{"compound": "alpha-B", "space_group": "R-3m", "system": "-1.5% uniaxial strain along [1-100]", "method": "PET-MAD-S 1.6 (machine-learned potential)", "average volume per atom [Å³/atom]": 7.1, "experiment": "unstrained B (R-3m): volume = 7.32 Å³/atom (diffraction)"}
{"compound": "tetragonal perovskite SRO", "space_group": "I4/mcm, tetragonal", "system": "+2.4% uniaxial strain along [100]", "method": "PBEsol", "average volume per atom [Å³/atom]": 12.0, "experiment": "unstrained SrRuO3 (Pnma): volume = 12.08 Å³/atom (diffraction)"}
{"compound": "CoRuAl2", "space_group": "P4/mmm, tetragonal", "system": "+1.5% uniaxial strain along [001]", "method": "MACE-MPA-0 (machine-learned potential)", "average volume per atom [Å³/atom]": 12.8}
{"compound": "Ti2TaNbCo8", "space_group": "R3m", "system": "+3% uniaxial strain along [11-20]", "method": "PBEsol", "average volume per atom [Å³/atom]": 12.1}